RPBE gives cubic perovskite SrCoO3 [Pm-3m] (-1% biaxial strain in the (001) plane) a net magnetic moment μ of 0.47 μ_B/atom. When unstrained SrCoO3 (cubic perovskite, Pm-3m) is measured, the saturation moment per atom is 0.5 μB. DFT-r2SCAN gives Cu₂GaMnTe₄ [I4̄] ((001) plane strained biaxially by +1.6%) a net magnetic moment μ of 0.50 μ_B/atom. DFT-PBEsol gives 4H-silicon carbide a harmonic average of the effective mass of holes over crystal directions of 0.613 m_e. In the lab, SiC (P63mc) shows a hole mass of 1 m_e (4H, 300 K). DFT-r2SCAN predicts that ZrTi3Si8 [Amm2] (+1.5% uniaxial strain along [100], other dimensions held) (remark: doubtful: the average over energy may be far from the value at the Fermi level itself, and can even change the other way) has a N(E) within ~0.4 eV of EF of 0.266 states/eV per atom. DFT-PBEsol predicts that MoP₄Ta₂W [Pmm2] has a V/N of 14.8 Å3/atom. MACE-MPA-0+D3(BJ) (machine-learned potential) predicts that La₂O₆ScY [P3m1] has an E_form of -3.62 eV per atom. PET-OMat-S (machine-learned potential) gives AlGa₇P₈ [P4̄m2] a lowest q = 0 optical phonon frequency ν_opt (minus sign if imaginary) of 54.16 1/cm. DFT-PBEsol predicts that InNa₃ [I4/mmm] (4 GPa) has a N(E) within ~0.2 eV of EF of 0.476 states/eV per atom and a mean magnitude of the group velocity on the Fermi surface of 6.265 10⁵ m/s.